Simulation summary

Experimentally, ZnF2 (P42/mnm) has a volume of 11.56 Å³/atom (293 K, diffraction).
Q: What does r2SCAN give for ZnF2 (Fm-3m)?
A: The average volume per atom is 10.3 A^3/atom.

Task: estimate the PBE result for SnGe2STe2 (Cm) (-1% uniaxial strain along [010]).
Answer: average volume per atom 27.6 A^3/atom

Task: estimate the PBE result for AlGa2P3 (Cc).
Answer: average volume per atom 21.0 A^3/atom

In the lab, Mg2NiH4 (C2/m) shows a volume of 9.81 Å³/atom (diffraction).
Task: estimate the PET-OMat-S (machine-learned potential) result for Mg₂NiH₄ (No. 65).
Answer: average volume per atom 9.3 A^3/atom

Task: estimate the PBE result for Ta7NbC8 (C2/m) (+2% biaxial strain in the (001) plane).
Answer: average volume per atom 11.5 A^3/atom

Task: estimate the PET-OMat-S (machine-learned potential) result for V₄AlN₃ (No. 194).
Answer: average volume per atom 10.3 A^3/atom

Task: estimate the PBE result for YScInN3 (I4mm) (+1.5% biaxial strain in the (110) plane).
Answer: average volume per atom 13.5 A^3/atom

Q: What does LDA give for TiSi₂O₆ (No. 21) (+3% equibiaxial strain in (001))?
A: The average volume per atom is 15.5 A^3/atom.

Q: What does PBEsol give for cubic Laves phase LaAl₂ (No. 227)?
A: The average volume per atom is 21.9 A^3/atom.

Task: estimate the PBEsol result for KLiTa₂O₆ (No. 155) (at a pressure of 8 GPa).
Answer: average volume per atom 11.3 A^3/atom

Q: What does PBE give for MgZn2O3 (Cm) (-2% biaxial strain in the (001) plane)?
A: The average volume per atom is 12.1 A^3/atom.

Experimentally, unstrained LiTaO3 (R3c) has a volume of 10.57 Å³/atom (293 K, diffraction).
Task: estimate the PBEsol result for paraelectric LiTaO₃ (-1% [0001] uniaxial strain).
Answer: average volume per atom 10.6 A^3/atom

As measured, unstrained CaTe (Fm-3m) has a volume of 31.93 Å³/atom (diffraction).
Q: What does WC give for rock salt CaTe (+1% [001] uniaxial strain)?
A: The average volume per atom is 31.4 A^3/atom.

In the lab, Ta (P-421m) shows a volume of 18.41 Å³/atom (diffraction).
Task: estimate the LDA result for hexagonal close-packed Ta.
Answer: average volume per atom 17.6 A^3/atom

Task: estimate the PET-MAD-S 1.6 (machine-learned potential) result for Ge₂BiSb₃Te₈ (No. 160) (-0.5% equibiaxial strain in (0001)).
Answer: average volume per atom 30.2 A^3/atom

Task: estimate the rigid-ion Morse (force field) result for TiSi₃O₈ (No. 122) (atomic ordering with I4̄ symmetry).
Answer: average volume per atom 18.4 A^3/atom